According to rev-vdW-DF2, Al2PAs (space group P-4m2) has a minimum optical phonon frequency ω_min at the Γ point (imaginary modes negative) of 118.4 cm-1.
According to r²SCAN+D4, Sb4O2S2TeSe (space group P-1, No. 2) (P-1 site ordering, fraction of unlike pairs = 100%) (remark: doubtful: it includes the strain energy of another functional's geometry) has a relative energy E_rel (reference: Cm ordering) of 1.581 meV/atom.
At the HSE06+D3 level, C11H24Cl6Ga2Te2 (space group P-1, No. 2) (at 1 gigapascals) shows a calculated min. direct gap of 5.058 eV and an orientationally averaged effective hole mass (harmonic average) of 5.483 m₀.
According to r²SCAN+D4, Mg2Hg3SeSTe3 (space group C2221) (on the lattice of Mg2Cd3SeSTe3) has an effective mass of electrons of 0.09 m₀.
According to PBEsol, IrSi2 (space group C2/m, No. 12) has a formation energy per atom of -0.56 eV atom⁻¹.
At the r²SCAN level, Ba3Ti2O7 (space group Imm2, No. 44) shows an effective mass of electrons of 0.92 m₀.
At the PET-OMat-S (machine-learned potential) level, Sc2TiZnN (space group P4/mmm, No. 123) shows a minimum optical phonon frequency ω_min at the Γ point (imaginary modes negative) of 126.6 cm-1.
At the HISS level, Co2Ag2Ir3 (space group Cm, No. 8) (-1.6% isotropic strain within the (001) plane) shows a calculated band gap of 0.00 eV.
According to PBEsol, CsAu (cesium auride) (space group Pm-3m, No. 221) (at 4 gigapascals) has an optical anisotropy Δn (ne − no) of 0.000.
According to MEAM (force field), Fe2Pt7 (space group P-31m, No. 162) (uniaxial [0001] strain of +1.5%, laterally clamped) has a strain energy of 3.661 meV/atom and a σ (uniaxial, tension positive) of 5.307 GPa.
At the r²SCAN level, YSc2Pd3 (space group P4/mmm, No. 123) ((001) in-plane biaxial strain of +1.6%, no out-of-plane cell relaxation) (remark: doubtful) shows a strain energy of 7.301 meV/atom.
According to r²SCAN, Sn3Ga (space group Pm-3m, No. 221) (remark: doubtful) has an average Fermi velocity of 9.574 10⁵ m/s.
According to WC, CoCuAs (space group F-43m, No. 216) has a V/N of 13.7 A^3/atom.
According to PET-OMat-S (machine-learned potential), LaCu3Sb2 (space group P-3m1, No. 164) has a minimum optical phonon frequency ω_min at the Γ point (imaginary modes negative) of 46.79 cm-1.
At the HSE06 level, MgTaRh2 (space group P4/mmm, No. 123) (remark: doubtful: it relaxed to a cell whose proportions differ from the given one's by over 8%) shows a V/N of 15.6 A^3/atom.
At the PBEsol level, γ-Na2UF6 shows a Voigt–Reuss–Hill shear modulus of 22.27 GPa, an isotropic Young's modulus in the Voigt–Reuss–Hill (VRH) scheme of 57.66 GPa, a Poisson's ratio νH in the Hill approximation of 0.295, a polycrystalline P-wave velocity of 3.812 km/s, a polycrystalline transverse sound velocity of 2.057 km/s and a θD^el of 283.9 K.
At the r²SCAN level, BaLaMnO4 (space group I4mm) shows an electronic DOS in a window of about ±0.2 eV centered on the Fermi energy of 0.136 states/eV per atom, a spin polarization near the Fermi level of 100 % and a highest spin magnetic moment among all atomic sites of 3.748 μB.
At the MACE-MPA-0 (machine-learned potential) level, NaO2I (space group C2/c, No. 15) (remark: without LO-TO splitting) shows a highest Γ-point phonon frequency of 646 cm-1.
At the PBEsol+U level, Eu2H3Cl (space group P-3m1) shows a highest spin magnetic moment among all atomic sites of 6.726 μB.
According to HSE06, Nb4Ru4CN3 (space group P-1, No. 2) (remark: doubtful: it includes the strain energy of another functional's geometry) has a formation energy per atom of -0.63 eV atom⁻¹.
At the SevenNet-0 (machine-learned potential) level, Ca2ReRh3 (space group R-3m, No. 166) shows a V/N of 18.6 A^3/atom.
According to r²SCAN, Li2Lu2Pd2PbSi (space group R3m) has a formation energy per atom of -0.69 eV atom⁻¹.
According to HSE06, ordered Mg0.5Zn1.5PbTe3 (space group Pmm2, No. 25) has a formation energy per atom of -0.51 eV atom⁻¹.
At the PET-OMAD-S (machine-learned potential) level, Cs6TeSO8F2 (space group F-43m, No. 216) (+1.5% isotropic strain within the (111) plane) shows a strain energy of 0.985 meV/atom and a half-trace of the in-plane stress tensor (compression negative) of 0.475 GPa.
At the rVV10 level, SnMoS2Se2 (space group Pm, No. 6) (at 4 gigapascals) shows a V/N of 21.5 A^3/atom.
According to N12, C8H7SbSe2 (space group P21, No. 4) (remark: doubtful: it includes the strain energy of another functional's geometry) has a formation energy per atom of 0.20 eV atom⁻¹.
According to PBEsol, VMo2NbO8 (space group P2/m, No. 10) (-0.5% isotropic strain within the (100) plane) has an electronic DOS in a window of about ±0.4 eV centered on the Fermi energy of 0.550 states/eV per atom, a strain energy of 0.582 meV/atom and a half-trace of the in-plane stress tensor (compression negative) of -1.498 GPa.
At the PBEsol level, Pt4Ni3PdAu4Ga4 (space group I4mm) shows a formation energy per atom of -0.32 eV atom⁻¹.
At the r²SCAN level, C14H18Br2I2N2 (space group P-1, No. 2) shows a V/N of 13.0 A^3/atom. In the lab, it shows a volume of 12.17 Å³/atom (120 K, diffraction).
According to HSE06, Mg3Hg3Se4Te2 (space group P3m1, No. 156) (at 2 gigapascals) has a V/N of 28.8 A^3/atom.
At the PET-MAD-S 1.6 (machine-learned potential) level, ordered CdHf0.5Zr0.5N2 (space group P2/m, No. 10) (using the Mg2HfZrN4 cell parameters) shows a bulk modulus B0 of 300 GPa.
According to r²SCAN, Fe2MnPd (space group Fm-3m) (at 15 GPa) has an electronic DOS in a window of about ±0.2 eV centered on the Fermi energy of 0.699 states/eV per atom, an average Fermi velocity of 3.342 10⁵ m/s, a spin polarization near the Fermi level of -68.90 % and a highest spin magnetic moment among all atomic sites of 3.264 μB.